Computed values

formula & symmetry & case & functional & remark & result & experiment \\
\hline
BeB2S4 & Pc & - & r2SCAN, of the electrons alone & - & real part of the refractive index 2.444; Δn 0.052 & - \\
δ′-LiAl3 & - & - & PBEsol, Reuss's bound at 300 K & - & bulk modulus in the Reuss approximation at room temperature calculated with the PBEsol functional 62 GPa & - \\
SrSbH & P21/m, no. 11 & element: Sb & r²SCAN & - & main component Vzz of the antimony EFG tensor -45.72 10²¹ V/m²; antimony quadrupole asymmetry parameter 0.13; ¹²¹Sb quadrupole coupling constant 600.3 MHz; ¹²¹Sb NQR frequency ν2 (±3/2 ↔ ±5/2) 179.4 MHz & - \\
LaAlSi & P-6m2, no. 187 & - & r²SCAN & - & mass density 4.64 g/cm³; formation energy ΔEcp relative to the most competing phases 12 meV atom⁻¹; N(EF) 0.23 per eV per atom & - \\
InAlTe3 & Cc & - & HSE06 & - & computed minimum direct band gap 1.63 eV; computed band gap in the presence of spin-orbit coupling 1.46 eV & - \\
LaNiBi & F-43m & - & r2SCAN+rVV10 & - & formation energy -0.76 eV/atom & - \\
GaHF2 & I4mm, no. 107 & - & HSE06+D3 & - & computed electronic band gap 6.09 eV & - \\
V2S5 & C2/m, no. 12 & - & r²SCAN & the magnetic order is undecided & net spin moment 0.00 μB per atom & - \\
Sc2H2O & P-3m1, no. 164 & - & phonons alone in r2SCAN, at 300 K & - & electron λ_mfp (300 K, r2SCAN) 13.8 nm & - \\
Rb2Cu2ZrS4 & C2/m, no. 12 & - & r²SCAN & - & me* 0.62 mₑ & - \\
cubic RbGeI3 & - & temperature: 300 & self-consistent phonons (a learned potential corrected by PBEsol, on DFT's structure as the potential relaxed it when warm) & - & minimum static SCPH frequency in the superlattice at room temperature with a PBEsol-corrected potential -12 cm^-1; static frequency of the softest cell-doubling phonon at room temperature (SCPH, PBEsol-corrected potential) -12 cm^-1; lowest optical phonon frequency at Γ in the static limit at room temperature from SCPH with a PBEsol-corrected interatomic potential 21 cm^-1; lowest static ω_opt(Γ) if that mode is polar (SCPH, 300 K, PBEsol-corrected potential) 21 cm^-1; σ^A(300 K) from SCPH with the geometry optimized by a PBEsol-corrected ML potential 0.64; V_atom (300 K, SCPH, PBEsol-corrected machine-learned force field) 40.85 A^3/atom & volume = 43.07 Å³/atom (diffraction) \\
KBaBi & P63/mmc & - & r2SCAN+rVV10 & - & net spin moment 0.00 μB per atom & - \\